First-principles data

With DFT (r2SCAN), we obtain for Ag3CuIn8 [C222] a lattice constant a of 5.534 Å, a lattice constant b of 9.684 Å, a lattice constant c of 9.710 Å, a density of 8.333 g/cm³ and a mean distance to the nearest neighbour of 2.855 Å.
Calculations on GeS2 (germanium disulphide) [P4_2/nmc] with PBE+D3(BJ) yield a lattice constant a of 3.483 Å, a lattice constant c of 10.81 Å, a density of 3.463 g/cm³, a mean distance to the nearest neighbour of 2.248 Å, a shortest distance from S to its first shell of neighbours of 2.248 Å and a longest distance from S to its first shell of neighbours of 2.248 Å. Measurements on it find a = 3.469, c = 10.975 Å (powder, Rietveld refinement). Measurements on GeS2 (orthorhombic, Fdd2) find a density of 2.94 g/cm³ (single crystal).
With DFT (PBE), we obtain for HfTiSi4 [F222] (at 2.5 GPa) a lattice constant a of 4.913 Å, a lattice constant b of 8.406 Å, a lattice constant c of 8.747 Å, a density of 6.227 g/cm³, a mean distance to the nearest neighbour of 2.588 Å and a shortest distance from Ti to its first shell of neighbours of 2.619 Å.
With DFT (PBEsol), we obtain for Pd3Nb2Se8 [Pbam] (-2.4% uniaxial strain along [100]) a lattice constant a of 10.47 Å, a lattice constant b of 15.14 Å, a lattice constant c of 3.550 Å, a density of 6.710 g/cm³, a mean distance to the nearest neighbour of 2.467 Å and a shortest distance from Se to its first shell of neighbours of 2.419 Å.
With DFT (PBE), we obtain for LiAu2Sb2 [I4/mmm] (at 1 GPa) (remark: doubtful) a lattice constant a of 4.548 Å and a lattice constant c of 12.15 Å.
Calculations on InGa5P3As3 [Cm] with DFT (PBEsol) yield a lattice constant a of 14.73 Å, a lattice constant b of 3.965 Å, a lattice constant c of 9.484 Å, a density of 4.870 g/cm³, a mean distance to the nearest neighbour of 2.401 Å and a β of the conventional cell of 106.0 °.
Calculations on Fe13Co3 [P4/mmm] with DFT (PBEsol) yield a lattice constant a of 5.600 Å, a lattice constant c of 5.595 Å, a density of 8.544 g/cm³ and a mean distance to the nearest neighbour of 2.423 Å.
With DFT (PBE), we obtain for LaYCr2O6 [R3] (at 2.5 GPa) a lattice constant a of 5.481 Å, a lattice constant c of 13.18 Å, a density of 6.217 g/cm³, a mean distance to the nearest neighbour of 2.039 Å, a shortest distance from Y to its first shell of neighbours of 2.255 Å and a longest distance from Y to its first shell of neighbours of 2.462 Å.
With DFT (PBE), we obtain for MoCrS6 [Fm-3m] a lattice constant a of 9.179 Å, a density of 2.923 g/cm³ and a mean distance to the nearest neighbour of 2.269 Å.
Calculations on Mg3Ag4In [R-3m] (-0.5% biaxial strain in the (0001) plane) with DFT (r2SCAN) yield a lattice constant a of 4.670 Å, a lattice constant c of 23.11 Å, a density of 7.066 g/cm³, a mean distance to the nearest neighbour of 2.843 Å, a shortest distance from In to its first shell of neighbours of 2.879 Å and a longest distance from In to its first shell of neighbours of 2.931 Å.
Calculations on BaAlSi [P-6m2] with DFT (r2SCAN) yield a lattice constant a of 4.302 Å, a lattice constant c of 5.211 Å, a density of 3.825 g/cm³, a mean distance to the nearest neighbour of 2.856 Å, a shortest distance from Al to its first shell of neighbours of 2.484 Å and a longest distance from Al to its first shell of neighbours of 2.484 Å.
Calculations on ordered SrHf0.5Ti0.5O3 [P4/mmm] (at 10 GPa) with DFT (PBEsol) yield a lattice constant a of 3.948 Å, a lattice constant c of 7.831 Å, a density of 6.769 g/cm³, a mean distance to the nearest neighbour of 2.096 Å, a shortest distance from Ti to its first shell of neighbours of 1.884 Å and a longest distance from Ti to its first shell of neighbours of 1.974 Å.